Simulation summary

Task: estimate the PBEsol0 result for lanthanum copper oxyselenide in P4/nmm, #129 (-1% (110) biaxial strain).
Answer: calculated smallest direct gap 3.319 eV
Experiment gives unstrained LaCuOSe (ZrCuSiAs type, P4/nmm) a band gap of 2.8 eV.

Q: What does HSE06 give for Ti2ScKO6 in P4/mmm, #123?
A: The calculated smallest direct gap is 3.376 eV.

Task: estimate the B3LYP result for ordered CdS0.6Se0.4 in R3m, #160.
Answer: calculated smallest direct gap 1.994 eV

Q: What does GW (G0W0@PBE) give for ScAlN2 in P3m1 (on the lattice of GaAlN2)?
A: The calculated smallest direct gap is 4.151 eV.

Task: estimate the PBE result for Ru4Ge3Sn in R3 (remark: doubtful: the gap is so narrow that the bands may be crossed or inverted).
Answer: calculated smallest direct gap 0.168 eV

Q: What does r²SCAN give for marcasite-type ruthenium diphosphide in Pnnm, #58 (+3% [100] uniaxial strain)?
A: The calculated smallest direct gap is 1.063 eV.

Q: What does PBE+D3(BJ) give for Cu7NaO4 in C2/m, #12?
A: The calculated smallest direct gap is 0.867 eV.

Q: What does PBE give for manganese selenide in P6_3/mmc, #194 (remark: doubtful: the gap is so narrow that the bands may be crossed or inverted)?
A: The calculated smallest direct gap is 0.511 eV.
In experiments on MnSe (F-43m), the band gap is 3.4 eV (film).

Task: estimate the HSE06@PBE result for yttrium tantalate in I-4m2, #119 (+2.4% (001) biaxial strain).
Answer: calculated smallest direct gap 4.747 eV
Experiment gives unstrained YTaO4 (C2/c) a band gap of 5.0 eV (transmittance).

Q: What does LDA give for TlInS2-II in R-3m (+4.5% shear strain between [0001] and [11-20])?
A: The calculated smallest direct gap is 0.902 eV.
As measured, unstrained TlInS2 (monoclinic layered, C2/c) has a smallest direct gap of 2.28 eV (300 K, optical measurements).

Task: estimate the PW91 result for wurtzite magnesium oxide in P6_3mc, #186.
Answer: calculated smallest direct gap 3.525 eV
In the lab, MgO (Fm-3m) shows a band gap of 7.7 eV (direct, optical).

Task: estimate the LAK result for H3AlSe3 in P2_12_12_1, #19.
Answer: calculated smallest direct gap 2.419 eV

Q: What does HSE06@PBE give for LaSb5O12 in R-3m, #166?
A: The calculated smallest direct gap is 4.697 eV.

Task: estimate the HSE06 result for ordered GeS0.5Te0.5 in Pm, #6 (+1.6% equibiaxial strain in (100), other strain components zero).
Answer: calculated smallest direct gap 0.686 eV

Task: estimate the GW (G0W0@LDA) result for ordered AlP0.5As0.5 in P3m1, #156 ([1-100]–[0001] shear strain: +3.6%).
Answer: calculated smallest direct gap 2.410 eV

Q: What does GW (G0W0@PBE) give for 4H-silicon carbide (+0.8% [1-100] uniaxial strain)?
A: The calculated smallest direct gap is 4.247 eV.
Experiment gives unstrained SiC (cubic, F-43m) a smallest direct gap of 6.0 eV (300 K).

Task: estimate the PBEsol result for ZnCdSSe in Pmm2, #25 (+1% (010) biaxial strain).
Answer: calculated smallest direct gap 0.917 eV
When Cd0.5Zn0.5S0.5Se0.5 (wurtzite, P63mc) is measured, the band gap is 2.45 eV (film, 300 K, optical transmission).

Task: estimate the HSE06@PBE result for NbNaS2 in P6_3/mmc, #194 (fixed NaNbSe2 cell).
Answer: calculated smallest direct gap 1.359 eV

Task: estimate the PBE result for Hf2ZrBa3O9 in P4/mmm, #123 (+1% (001) biaxial strain).
Answer: calculated smallest direct gap 3.423 eV

Task: estimate the PBE0@PBE result for Rb2SBr3I3 in R3m, #160.
Answer: calculated smallest direct gap 2.456 eV

Task: estimate the HSE06@PBE result for Ge8SSe4Te3 in Pm, #6 (uniaxially strained by +4.5% along [010], zero transverse strain).
Answer: calculated smallest direct gap 0.985 eV

Task: estimate the PBE result for CaSr2O3 in P-3m1, #164.
Answer: calculated smallest direct gap 3.524 eV

Task: estimate the HSE03 result for AlB3N4 in Imm2, #44.
Answer: calculated smallest direct gap 3.946 eV

Q: What does PBE give for SrBa3H6N2Se12 in P-6, #174?
A: The calculated smallest direct gap is 0.394 eV.